DFT results

plattnerite (PbO2), +1.2% equibiaxial strain in (100) by DFT-PBEsol => c-axis lattice parameter 3.454 Å, ρ_calc 9.273 g/cm3, mean nearest-neighbor separation 2.169 Å, shortest bond length from O to its first coordination sphere 2.169 Å, largest O–ligand distance in the first coordination shell 2.194 Å, strain perpendicular to the (100) plane -1.924 % [observed: unstrained PbO2 (plattnerite, P42/mnm): a = 4.952, c = 3.386 Å; unstrained PbO2 (β, P42/mnm): density 9.375 g/cm³ (single crystal)]
Ba2As (space group I4/mmm, No. 139) by DFT-PBEsol => c-axis lattice parameter 17.80 Å, ρ_calc 5.425 g/cm3, mean nearest-neighbor separation 3.309 Å, shortest bond length from Ba to its first coordination sphere 3.267 Å, largest Ba–ligand distance in the first coordination shell 3.593 Å [observed: a = 5.13, c = 17.36 Å (diffraction)]
NbN (space group P-62m, No. 189) by DFT-r2SCAN => c-axis lattice parameter 2.907 Å, ρ_calc 7.745 g/cm3, mean nearest-neighbor separation 2.085 Å, average distance between Nb and its 3 nearest neighbours 2.128 Å [observed: NbN (δ, cubic, B1 (rock-salt), Fm-3m): density 8.2 g/cm³ (directly measured density)]
BaIrSiO6 (space group P312), -2% uniaxial strain along [11-20] by DFT-r2SCAN => c-axis lattice parameter 5.832 Å, ρ_calc 6.086 g/cm3, mean nearest-neighbor separation 1.900 Å, shortest bond length from O to its first coordination sphere 1.780 Å, largest O–ligand distance in the first coordination shell 1.934 Å, ⟨ε⊥⟩ 0.698 %
GaTe (space group R-3m), -0.75% uniaxial strain along [11-20] by r2SCAN+D3(BJ) => c-axis lattice parameter 25.33 Å, ρ_calc 5.404 g/cm3, mean nearest-neighbor separation 2.538 Å, shortest bond length from Te to its first coordination sphere 2.661 Å, largest Te–ligand distance in the first coordination shell 2.667 Å, ⟨ε⊥⟩ 0.153 % [observed: unstrained GaTe (monoclinic, C2/m): density 5.44 g/cm³]
RbLiGa2S4 (space group I-4), +3% biaxial strain in the (100) plane by DFT-HSE06 => c-axis lattice parameter 9.399 Å, ρ_calc 3.001 g/cm3, mean nearest-neighbor separation 2.443 Å, largest Ga–ligand distance in the first coordination shell 2.355 Å, strain perpendicular to the (100) plane -2.303 %
CsKZrF6 (space group P312, No. 149) by DFT-r2SCAN (remark: doubtful: two programs disagree under PBEsol) => c-axis lattice parameter 5.788 Å
LiAgBiAsO6 (space group R3, No. 146) by DFT-r2SCAN (remark: doubtful: two programs disagree under PBEsol) => c-axis lattice parameter 15.88 Å
AlCu (space group P6/mmm, No. 191), uniaxial [1-100] strain of +2.4% by DFT-r2SCAN (remark: doubtful: the k-mesh, or the interpolation on it, may be too coarse) => c-axis lattice parameter 4.135 Å
ZnGa2SiAs4 (space group I-42m), -2% biaxial strain in the (100) plane by DFT-HSE06 => c-axis lattice parameter 10.93 Å, ρ_calc 5.074 g/cm3, mean nearest-neighbor separation 2.385 Å, shortest bond length from Si to its first coordination sphere 2.350 Å, largest Si–ligand distance in the first coordination shell 2.350 Å, strain perpendicular to the (100) plane 1.709 %
Pt2AuLi3 (space group P4/mmm, No. 123), under an applied pressure of 3 GPa by DFT-r2SCAN (remark: doubtful) => c-axis lattice parameter 10.81 Å
LuNi2Si2 (space group I4/mmm, No. 139), uniaxial [100] strain of -1% by DFT-r2SCAN => c-axis lattice parameter 9.486 Å, ρ_calc 8.159 g/cm3, mean nearest-neighbor separation 2.407 Å, shortest bond length from Lu to its first coordination sphere 2.980 Å, largest Lu–ligand distance in the first coordination shell 3.073 Å, ⟨ε⊥⟩ 0.260 %
Li2O (space group P4_2/mnm, No. 136), uniaxial [100] strain of +1.5% by DFT-PBEsol => c-axis lattice parameter 3.061 Å, ρ_calc 1.765 g/cm3, mean nearest-neighbor separation 1.890 Å, shortest bond length from O to its first coordination sphere 1.890 Å, largest O–ligand distance in the first coordination shell 1.909 Å, ⟨ε⊥⟩ -0.727 % [observed: unstrained Li2O (fluorite, Fm-3m): density 2.01 g/cm³ (X-ray)]
Rb2K2BeAsP (space group R3m), -1% uniaxial strain along [11-20] by DFT-r2SCAN => c-axis lattice parameter 26.55 Å, ρ_calc 2.447 g/cm3, mean nearest-neighbor separation 2.831 Å, shortest bond length from P to its first coordination sphere 1.979 Å, largest P–ligand distance in the first coordination shell 1.979 Å, ⟨ε⊥⟩ 0.246 %
NaLuPo2 (space group R-3m, No. 166), uniaxial [11-20] strain of +2.4% by DFT-r2SCAN => c-axis lattice parameter 22.93 Å, ρ_calc 7.643 g/cm3, mean nearest-neighbor separation 3.163 Å, shortest bond length from Lu to its first coordination sphere 3.118 Å, largest Lu–ligand distance in the first coordination shell 3.146 Å, ⟨ε⊥⟩ -0.596 %
K2H6GeO6 (space group R-3, No. 148) by DFT-PBEsol (remark: doubtful) => c-axis lattice parameter 11.66 Å
BaPb3O4 (space group I4mm, No. 107), uniaxial [100] strain of +1.5% by DFT-r2SCAN (remark: doubtful: two programs disagree under PBEsol) => c-axis lattice parameter 9.748 Å
NaRhF6 (space group R-3, No. 148) by DFT-r2SCAN => c-axis lattice parameter 14.72 Å, ρ_calc 3.547 g/cm3, mean nearest-neighbor separation 1.919 Å [observed: a = 5.24, c = 14.62 Å (powder XRD)]
Al2TaC3 (space group P-3m1, No. 164), +1% equibiaxial strain in (10-10) by DFT-PBEsol => c-axis lattice parameter 7.571 Å, ρ_calc 7.273 g/cm3, mean nearest-neighbor separation 2.155 Å, shortest bond length from Al to its first coordination sphere 2.139 Å, largest Al–ligand distance in the first coordination shell 2.214 Å, strain perpendicular to the (10-10) plane -0.655 %
WSi (space group P4/nmm, No. 129), uniaxial [100] strain of -1% by DFT-r2SCAN => c-axis lattice parameter 5.590 Å, ρ_calc 12.63 g/cm3, mean nearest-neighbor separation 2.563 Å, shortest bond length from Si to its first coordination sphere 2.563 Å, largest Si–ligand distance in the first coordination shell 3.179 Å, ⟨ε⊥⟩ 0.293 %
CSe2 (space group Cmce, No. 64) by HSE06+D3 => c-axis lattice parameter 9.485 Å, ρ_calc 2.844 g/cm3, mean nearest-neighbor separation 1.688 Å, shortest bond length from C to its first coordination sphere 1.688 Å, largest C–ligand distance in the first coordination shell 1.688 Å
InHCl (space group I4/mmm, No. 139), under an applied pressure of 4 GPa by DFT-HSE06 (remark: doubtful: two programs disagree under PBEsol) => c-axis lattice parameter 15.19 Å, mean nearest-neighbor separation 2.029 Å, shortest bond length from Cl to its first coordination sphere 2.481 Å, volumetric change -33.60 %
LiH2N (space group P-421m) by r2SCAN+D3(BJ) (remark: doubtful) => c-axis lattice parameter 4.552 Å
beta-GaSe (space group P6_3/mmc, No. 194), -1% equibiaxial strain in (10-10) by HSE06+D3 => c-axis lattice parameter 16.24 Å, ρ_calc 4.999 g/cm3, mean nearest-neighbor separation 2.448 Å, shortest bond length from Ga to its first coordination sphere 2.445 Å, largest Ga–ligand distance in the first coordination shell 2.459 Å [observed: unstrained GaSe (hexagonal, P63/mmc): a = 3.755, c = 15.94 Å, density 5.03 g/cm³]